{"compound": "O6 Pb2 Ti1 Zr1", "space_group": "P4/mmm", "system": "at 6 gigapascals", "method": "PBE", "hole eff. mass (directional harmonic avg.) [mₑ]": 0.446}
{"compound": "Ca1 Cl4 Cs2", "space_group": "I4/mmm", "method": "PBEsol", "ρ_calc [g/cm³]": 3.080, "mean nearest-neighbour (NN) spacing [angstrom]": 2.878, "cell parameter a [angstrom]": 5.325, "unit cell dimension c [angstrom]": 17.02, "mean distance between the calcium site and the 6 closest atoms [angstrom]": 2.674}
{"compound": "Ge3 Si7", "space_group": "Imm2", "system": "+0.8% (001) biaxial strain", "method": "PBEsol", "energy relative to the unstrained structure [meV per atom]": 1.290, "half-trace of the in-plane stress tensor (compression negative) [GPa]": 1.231}
{"compound": "TiSiO4", "space_group": "P2", "system": "+2% biaxial strain in the (010) plane", "method": "LDA", "remark": "doubtful", "average electron effective mass [mₑ]": 6.00}
{"compound": "As1 Ga6 P5", "space_group": "P-4m2", "system": "under uniaxial strain of +0.5% in the [100] direction", "method": "PBEsol", "unit cell dimension c [angstrom]": 16.37, "ρ_calc [g/cm³]": 4.366, "mean nearest-neighbour (NN) spacing [angstrom]": 2.365, "shortest As–neighbor distance in the first coordination shell [angstrom]": 2.421, "longest As–X distance (X = first-shell neighbor) [angstrom]": 2.424, "mean transverse normal strain [%]": -0.115}
{"compound": "C1 O4 Sn1", "space_group": "Cc", "method": "PBE", "Θ_D (elastic) [K]": 338.9}
{"compound": "Ba1 O4 Ru1 Sr1", "space_group": "I4mm", "method": "SevenNet-0 (machine-learned potential)", "enthalpy of formation [eV per atom]": -2.1}
{"compound": "Ga3 In1 N4", "space_group": "Amm2", "method": "PBE", "calculated VBM–CBM gap [eV]": 0.7, "measured": "In0.25Ga0.75N (alloy, wurtzite, P63mc): band gap = 2.71 eV (film, spectroscopic ellipsometry)"}
{"compound": "alpha-quartz SiO2", "system": "+1% (0001) biaxial strain", "method": "non-SCC DFTB (tight binding)", "softest optical mode frequency at q = 0 (negative if unstable) [cm⁻¹]": 104.0}
{"compound": "8H-SiC", "space_group": "P63mc", "system": "+1% (0001) biaxial strain", "method": "GLLB-SC", "calculated VBM–CBM gap [eV]": 3.0, "measured": "unstrained SiC (8H, P63mc): band gap = 2.86 eV (indirect, exciton gap)"}
{"compound": "Na3CuO3", "space_group": "P42/mnm", "system": "+1.5% biaxial strain in the (110) plane", "method": "PBEsol", "strain along the (110) plane normal [%]": -0.773}
{"compound": "Ge1 Hf2 O6", "space_group": "P-3m1", "method": "PBEsol", "hole eff. mass (directional harmonic avg.) [mₑ]": 0.951}
{"compound": "Ge4 Li1 Rb3", "space_group": "Pnma", "method": "PET-OMat-S+D3(BJ) (machine-learned potential)", "mean atomic volume [Å^3/atom]": 31}
{"compound": "L11 NiCu", "system": "+2% (0001) biaxial strain", "method": "PBEsol", "remark": "doubtful", "D(E) averaged from about 0.2 eV below to about 0.2 eV above E_F [states/eV per atom]": 0.890, "spin polarization near the Fermi level [%]": -17.00}
{"compound": "GaAlPSb", "space_group": "Pmm2", "system": "on the lattice of GaAlAsSb", "method": "PBEsol", "G_VRH [GPa]": 35.49, "Young's modulus E in the Hill approximation [GPa]": 86.09, "Poisson's ratio (Voigt–Reuss–Hill average)": 0.213, "longitudinal sound speed in the polycrystalline material [km s⁻¹]": 4.924, "transverse sound velocity v_t of the polycrystalline aggregate [km s⁻¹]": 2.974, "Θ_D (elastic) [K]": 331.3}
{"compound": "Hf3Si3P8", "space_group": "C2", "method": "r2SCAN", "calculated VBM–CBM gap [eV]": 0.0}
{"compound": "Fe1 Pd1 Pt2", "space_group": "P4/mmm", "method": "PBEsol", "remark": "not the ground state", "B_0 [GPa]": 237}
{"compound": "CaCH2Se3Cl", "space_group": "C2/m", "method": "PBEsol", "average first-shell bond length around the Se site [angstrom]": 1.686}
{"compound": "Mg2 Sb2 Yb1", "space_group": "P-3m1", "system": "+1.5% (0001) biaxial strain", "method": "r2SCAN", "remark": "4f levels left out", "energy relative to the unstrained structure [meV per atom]": 4.100, "half-trace of the in-plane stress tensor (compression negative) [GPa]": 1.532}
{"compound": "HfZrO4", "space_group": "Pc", "system": "-0.8% biaxial strain in the (001) plane", "method": "HSE06@PBE", "calculated VBM–CBM gap [eV]": 6.0}
{"compound": "Ge1 Si3 Ta1 Ti1", "space_group": "C222", "method": "PET-OMat-S (machine-learned potential)", "softest optical mode frequency at q = 0 (negative if unstable) [cm⁻¹]": 96.24}
{"compound": "Hf5 S6 Se2 Te2", "space_group": "Cm", "system": "under uniaxial strain of +2% in the [100] direction", "method": "r2SCAN+rVV10", "remark": "doubtful", "D(E) averaged from about 0.4 eV below to about 0.4 eV above E_F [states/eV per atom]": 0.091}
{"compound": "BaPbHf2O6", "space_group": "P4/mmm", "method": "PBE", "remark": "doubtful", "hole eff. mass (directional harmonic avg.) [mₑ]": 1.403}
{"compound": "CrB-type ZrSi", "method": "PBE", "cell parameter a [angstrom]": 3.775, "lattice parameter b [angstrom]": 9.959, "unit cell dimension c [angstrom]": 3.766, "ρ_calc [g/cm³]": 5.598, "mean nearest-neighbour (NN) spacing [angstrom]": 2.599, "shortest Zr–neighbor distance in the first coordination shell [angstrom]": 2.747, "measured": "a = 3.752, b = 9.9, c = 3.749 Å (powder, Debye-Scherrer X-ray diffraction, on the paper's own axes); ZrSi (phase not stated): density = 5.654 g/cm³ (X-ray)"}
{"compound": "Ga2AlN3", "space_group": "Imm2", "system": "-1% uniaxial strain along [010]", "method": "HSE06@PBE", "calculated minimum direct energy gap [eV]": 3.828, "measured": "Ga2AlN3 (alloy, P63mc): band gap = 4.09 eV (film, photoluminescence peak)"}
{"compound": "I1 La2 Ni2", "space_group": "P-6m2", "system": "-1.5% (11-20) biaxial strain", "method": "PBEsol", "mean atomic volume [Å^3/atom]": 25}
{"compound": "MoPt", "space_group": "P-6m2", "system": "-3% biaxial strain in the (0001) plane", "method": "PET-OMat-S (machine-learned potential)", "remark": "without LO-TO splitting", "highest optical phonon frequency at Γ [cm⁻¹]": 199}
{"compound": "Cl6 Tl2 W1", "space_group": "Fm-3m", "system": "lattice fixed to that of Cs2WCl6", "method": "PBE", "D(E) averaged from about 0.2 eV below to about 0.2 eV above E_F [states/eV per atom]": 1.350}
{"compound": "SrMgBr4", "space_group": "P4/mmm", "method": "RPBE", "calculated VBM–CBM gap [eV]": 2.0}
{"compound": "Cd3 Co1 O4", "space_group": "Pm", "method": "HSE06", "maximum local spin moment [μB]": 2.439}
{"compound": "Al1 Ga3 O6", "space_group": "R3", "method": "HSE06@PBE", "calculated minimum direct energy gap [eV]": 4.803, "measured": "Al0.5Ga1.5O3 (alloy, monoclinic beta, C2/m): band gap = 5.15 eV (film, XPS energy loss onset)"}
{"compound": "Al3 As1 P2", "space_group": "Pmm2", "system": "sheared by +3.6% between the [001] and [100] axes", "method": "PBE", "softest optical mode frequency at q = 0 (negative if unstable) [cm⁻¹]": 75.51}